Computed values

Ag2 Ba2 O3 S1 (space group Fmmm, #69) by DFT (PBEsol) → volume 19 Å³/atom
Pt2 Rb4 S2 Se1 Te1 (space group Cm, #8) by HSE06 hybrid DFT → volume 30 Å³/atom
S1 Se4 Zn5 (space group I4̄m2, #119) by DFT (PBEsol) → volume 22 Å³/atom
Cd2 Mg1 Te3 (space group Cmc2₁, #36), -0.75% uniaxial deformation along [001] by r2SCAN meta-GGA → volume 35 Å³/atom
Br6 Ge1 K2 Sn1 (space group R3, #146) by DFT (PBEsol) → volume 34 Å³/atom
dimagnesium tricarbide (space group C2/m, #12), under biaxial strain of -1.5% in the (100) plane by HSE06 hybrid DFT → volume 11 Å³/atom
Ge1 Si3 (space group R3̄, #148), +0.5% uniaxial deformation along [0001] by SG4 → volume 18 Å³/atom
Co3 Ge4 Ir1 La4 (space group I4̄2m, #121) by r2SCAN meta-GGA → volume 21 Å³/atom
Mg5S3SeTe (space group Imm2), at 1 GPa by r2SCAN meta-GGA → volume 25 Å³/atom
Ag2 O7 Sb2 (space group C2/m, #12) by N12 (remark: doubtful: it relaxed to a cell whose proportions differ from the given one's by over 8%) → volume 15 Å³/atom
zircon-type YAsO4 (space group I41/amd) by mBEEF → volume 13 Å³/atom; vs measured: volume = 12.40 Å³/atom (diffraction)
Al3 Co2 Rh1 (space group P4/mmm, #123) by r2SCAN meta-GGA → volume 12 Å³/atom
germyl chloride (space group Cmc2₁, #36) by r²SCAN+D3(BJ) → volume 16 Å³/atom
Al2 As1 In3 N4 (space group R3m, #160) by HSE06 hybrid DFT → volume 16 Å³/atom
Ba1 Bi1 Rb1 (space group P4/nmm, #129) by r2SCAN meta-GGA → volume 54 Å³/atom
Al2 As5 B1 Ga1 In1 (space group Cm, #8), under biaxial strain of +2% in the (001) plane by MACE-MPA-0 (machine-learned potential) → volume 23 Å³/atom
Al1 As2 Ga3 Sb2 (space group Pmm2, #25), under biaxial strain of +1.6% in the (100) plane by DFT (PBEsol) → volume 26 Å³/atom
As1 La1 Pt1 (space group I4₁md, #109), under biaxial strain of +1.5% in the (110) plane by SevenNet-0 (machine-learned potential) → volume 23 Å³/atom
Hf1 In1 Li1 Pt1 (space group F4̄3m, #216) by DFT-LDA → volume 16 Å³/atom
Mo1 Si4 Ti2 Zr1 (space group Pm, #6) by PET-OMAD-S (machine-learned potential) → volume 15 Å³/atom
As1 Ga6 N2 P3 (space group P3m1, #156) by r²SCAN-L → volume 18 Å³/atom
Al3 As3 In2 P2 (space group R3m, #160), pressure: 3 GPa by AM05 → volume 23 Å³/atom
BaYPd2Ga2 (space group P-3m1) by rev-vdW-DF2 → volume 24 Å³/atom
CsPbBr3 (space group Cmcm), +2.4% biaxial strain in the (010) plane by r2SCAN meta-GGA → volume 39 Å³/atom; vs measured: unstrained CsPbBr3 (Pnma): volume = 39.66 Å³/atom (293 K, diffraction)
Al3 As2 In1 N2 (space group P3m1, #156), under biaxial strain of +1% in the (112̄0) plane by r2SCAN meta-GGA → volume 18 Å³/atom
N2 Nb1 Zr1 (space group P4/mmm, #123) by HSE12s → volume 11 Å³/atom
Au3 Fe1 (space group I4/mmm, #139) by DFT (PBEsol) → volume 16 Å³/atom
lithia (space group P4₂/mnm, #136) by BEEF-vdW → volume 10 Å³/atom; vs measured: Li2O (Fm-3m): volume = 8.22 Å³/atom (diffraction)
TaTi5C3 (space group P31m) by HSEsol → volume 13 Å³/atom
S6 Sn2 Ti1 (space group C2/m, #12) by HSE06+D3(BJ) → volume 21 Å³/atom
Cs1 Ir1 S2 (space group R3̄m, #166) by SOGGA → volume 21 Å³/atom
K2 P2 Pt1 (space group Cmcm, #63) by MACE-MPA-0+D3(BJ) (machine-learned potential) (remark: doubtful: it relaxed to a cell whose proportions differ from the given one's by over 8%) → volume 25 Å³/atom